First-principles data

Crystal & Space group & Case & measured & Theory & Remark & Result \\
\hline
ordered Mg$_{0.75}$Zn$_{0.25}$O & P$\bar{6}$m2 & +1% uniaxial deformation along [11$\bar{2}$0] & - & PET-OMAD-S (machine-learned potential) & - & average lattice thermal conductivity at 300 K 24.97 W/(m K); phonon thermal conductivity perpendicular to the c-axis at 300 K 20.89 W/(m K); lattice thermal conductivity κ$_{L}$ along c at 300 K 33.14 W/(m K); Tr(κ$_{L}$)/3 at 300 K with zero isotopic mass variance 25.95 W/(m K) \\
ordered AlAs$_{0.2}$Sb$_{0.8}$ & R3m & - & - & PET-OMAD-S (machine-learned potential) & - & lowest zone-center optical phonon frequency (negative if imaginary) 38.49 cm^-1; average lattice thermal conductivity at 300 K 25.27 W/(m K); phonon thermal conductivity perpendicular to the c-axis at 300 K 27.38 W/(m K); Tr(κ$_{L}$)/3 at 300 K with zero isotopic mass variance 25.63 W/(m K) \\
In$_{3}$GaTe$_{2}$Se$_{2}$ & R3m & - & - & PET-MAD-S 1.6+D3(BJ) (machine-learned potential) & without LO-TO splitting & maximum zone-center phonon frequency (no LO-TO splitting) 248 cm^-1 \\
CaZn$_{2}$P$_{2}$ & P$\bar{3}$m1 & - & volume = 19.31 Å³/atom (diffraction) & PET-OMat-S (machine-learned potential) & - & V/N 19.4 A^3/atom \\
Mg$_{2}$Hg$_{2}$ZnTe$_{5}$ & R3m & - & - & DFT (PBEsol) & - & formation energy per atom -0.45 eV/atom \\
AgPdSn$_{2}$ & P4/mmm & - & - & r2SCAN meta-GGA & - & calculated band gap 0.00 eV \\
Ag2GeTe2O & Cmc21 & - & - & HSE06 hybrid DFT & - & calculated min. direct gap 0.879 eV; hole effective mass m$_{h}$* harmonically averaged over directions 0.537 m0 \\
In$_{4}$Au$_{4}$BiSb$_{3}$ & P$\bar{4}$3m & in the unit cell of In$_{4}$Ni$_{4}$BiSb$_{3}$ & - & AM05 & - & mean density of states in a window of roughly ±0.4 eV centred on E$_{F}$ 0.442 states/eV per atom \\
MgY$_{2}$F$_{8}$ & C2/m & - & - & DFT-LDA & - & calculated band gap 7.26 eV \\
Mg$_{3}$BN$_{3}$ & P4/mmm & - & - & PET-OMAD-S (machine-learned potential) & - & lowest zone-center optical phonon frequency (negative if imaginary) 160.2 cm^-1; average lattice thermal conductivity at 300 K 15.66 W/(m K); phonon thermal conductivity perpendicular to the c-axis at 300 K 17.39 W/(m K); lattice thermal conductivity κ$_{L}$ along c at 300 K 12.20 W/(m K); Tr(κ$_{L}$)/3 at 300 K with zero isotopic mass variance 16.31 W/(m K) \\
ZrTiHf2O8 & Immm & - & - & r2SCAN meta-GGA & - & shear modulus (VRH average) 107.5 GPa; modulus of elasticity (Hill average) 278.7 GPa; isotropic Poisson ratio (VRH) 0.296; longitudinal sound speed in the polycrystalline material 7.183 km/s; transverse wave speed c$_{T}$ in a polycrystalline solid 3.870 km/s \\
VMo$_{3}$ & Immm & - & - & DFT-LDA & - & mean density of states in a window of roughly ±0.4 eV centred on E$_{F}$ 0.578 states/eV per atom \\
HfTiSi$_{2}$C$_{4}$ & P3m1 & - & - & AM05 & - & V/N 12.2 A^3/atom \\
MnSn$_{4}$ & Im$\bar{3}$m & - & - & DFT (PBEsol) & - & total magnetic moment per atom 0.66 μB/atom \\
BaSrZn$_{2}$In$_{2}$ & P$\bar{3}$m1 & - & - & DFT (PBEsol) & - & lowest zone-center optical phonon frequency (negative if imaginary) 56.92 cm^-1 \\
BaAg$_{2}$AuZn & I4mm & - & - & PET-MAD-S 1.6 (machine-learned potential) & - & lowest zone-center optical phonon frequency (negative if imaginary) 50.58 cm^-1 \\
β-Sn$_{3}$N$_{4}$ & - & - & - & HSE06 hybrid DFT & - & V/N 16.5 A^3/atom \\
CaPtLi2 & P4/mmm & on the lattice of CaPtAu2 & - & BLYP & - & ρ × λ parallel to the c axis 12.62 10⁻¹⁶ Ω m² \\
CdInAlTe$_{4}$ & I$\bar{4}$ & - & - & DFT (PBEsol) & - & V/N 33.4 A^3/atom \\
ordered CdS$_{0.6}$Se$_{0.4}$ & I$\bar{4}$m2 & -2% uniaxial deformation along [001] & - & HSE06 hybrid DFT & - & V/N 26.7 A^3/atom \\
Fe$_{2}$Pt$_{2}$Ga & C2/m & - & - & r2SCAN meta-GGA & - & mean density of states in a window of roughly ±0.4 eV centred on E$_{F}$ 0.568 states/eV per atom; spin polarization P close to the Fermi level -40.33 %; ω$_{max}$(Γ) of the simulation cell 234.8 cm^-1; maximum atom-resolved spin moment 3.138 μ_B \\
Si3C & P3m1 & at 15 GPa & - & DFT (PBEsol) & - & ρλ figure of merit for basal-plane transport 8.636 10⁻¹⁶ Ω m²; ρ × λ parallel to the c axis 12.97 10⁻¹⁶ Ω m² \\
ScTi$_{3}$ & Cmcm & - & - & r2SCAN meta-GGA & - & V/N 18.8 A^3/atom \\
BaSr$_{2}$CaSe$_{4}$ & P2/m & -2% uniaxial deformation along [100] & - & mBEEF & - & V/N 31.4 A^3/atom \\